compound, space group, case, theory, remark, result, measured
HfTiPt2Se8, -, atomically thin sheet, HSE06, doubtful, electron affinity (EA) 4.33 eV, -
ZrV4W, F-43m, "neutral vanadium-on-W antisite defect, 24-atom cell, from the pure elements", r2SCAN, -, formation enthalpy 0.79 eV, -
SrYAuSe3, P21/m, -, PET-OMAD-S (machine-learned potential), -, "GH 23.49 GPa; Hill-averaged Young's modulus 60.24 GPa; Poisson's ratio (Voigt–Reuss–Hill average) 0.282; speed of sound (longitudinal, polycrystalline) 3.392 km s⁻¹; vt (polycrystal) 1.869 km s⁻¹; elastic Debye temperature θD 211.8 K", -
Cu2FeAlO4, P-3m1, -, PET-OMat-S (machine-learned potential), -, "elastic stiffness constant C44 29.70 GPa; Poisson's ratio (Voigt–Reuss–Hill average) 0.287; speed of sound (longitudinal, polycrystalline) 6.638 km s⁻¹; vt (polycrystal) 3.626 km s⁻¹; elastic Debye temperature θD 550.7 K", -
moissanite-6H (SiC), -, "substitutional Li impurity at the Si site (site 1 of 3), 1 in 24", GAM, doubtful, net magnetic moment of the simulation cell (spin only) 1 Bohr magnetons, -
NaAcPb2S4, I4/mmm, -, PBEsol, -, theoretical largest eigenvalue gap in the neighborhood of the Fermi level 0.772 eV; theoretical E_LUMO − E_HOMO 0.772 eV, -
Rh3InPbS2, R-3m, -, PBEsol, -, DOS near EF (about ±0.4 eV) 0.326 states/eV per atom, -
Hf3VC4, Pm-3m, "substitutional Zr impurity at the Hf site, 1 in 12", HISS, -, DOS near EF (about ±0.4 eV) 0.219 states/eV per atom, -
PdB11Si4, P1, middle pair, HSE06, doubtful: it includes the strain energy of another functional's geometry, pair interaction energy E_int (negative values indicate attraction) -2.794 eV, -
InGa2AlAs4, I-42m, "neutral Li in an interstitial position, 32-atom cell, from the pure elements", MS0, doubtful: it includes the strain energy of another functional's geometry, formation enthalpy 0.34 eV, -
AuGa, Pnma, -, PBEsol, -, V/N 17.4 Å³ per atom, volume 17.14 Å³/atom (diffraction)
ZrSiGe, Pm, -, HSE06, -, theoretical band-gap energy 0.00 eV, -